Calculated properties

LDA predicts that Mg₂Sr₂SeS₃ (space group No. 25) has an E_f of -1.8 eV per atom.
RPA@r2SCAN gives ZrAlGa2 (space group P4/mmm) an E_f of -0.5 eV per atom.
PBEsol gives Ni₂In₂Te (space group No. 187) an E_f of 0.0 eV per atom.
Experiment gives SnNi2Ti (Fm-3m) a formation enthalpy of -187 kJ/mol, or -0.485 eV/atom (298 K, direct reaction calorimetry). rSCAN gives SnNi₂Ti (space group No. 225) (remark: doubtful: it includes the strain energy of another functional's geometry) an E_f of -0.4 eV per atom.